First-principles data

- CuPd₂Hf (I4/mmm, No. 139): DFT (PBEsol) (remark: without LO-TO splitting) top optical phonon 202 cm-1
- Pt₂Pd₆Zr (Immm, No. 71): PET-OMat-S (machine-learned potential) bulk modulus 180 GPa
- GaCaN (P4/nmm, No. 129): DFT (PBEsol) resistivity from phonons at 300 K (in the basal plane) 9.536 μΩ cm, resistivity from phonons at 300 K (along c) 59.36 μΩ cm, electron-phonon coupling constant λ 0.259, electrons' mean free path at 300 K 18.45 nm
- sphalerite ZnSe: DFT-LDA volume 21.5 Å³/atom; vs measured: volume = 22.55 Å³/atom (diffraction)
- BiSeBr (P6₃mc, No. 186): rVV10 volume 32.2 Å³/atom
- WMo₃N₄ (P-6m2, No. 187), +1.6% [11-20] uniaxial strain, lateral dimensions fixed: DFT (PBEsol) (remark: without LO-TO splitting) top optical phonon 581 cm-1
- InOsMoLi (F-43m, No. 216): r2SCAN meta-GGA (remark: without LO-TO splitting) top optical phonon 413 cm-1
- GaAgLaCa (F-43m, No. 216): HSEsol density of states within about 0.2 eV of the Fermi level 0.520 states/eV per atom, mean Fermi velocity 5.239 10⁵ m/s, shear modulus (Hill average) 25.15 GPa, Young's modulus (Hill average) 65.00 GPa, elastic constant C11 72.33 GPa, elastic constant C12 42.02 GPa